Simulation summary

bcc indium metal / DFT (r2SCAN) / volume: 26.6 Å³ per atom; vs experiment: In (I4/mmm): volume = 26.02 Å³/atom (diffraction)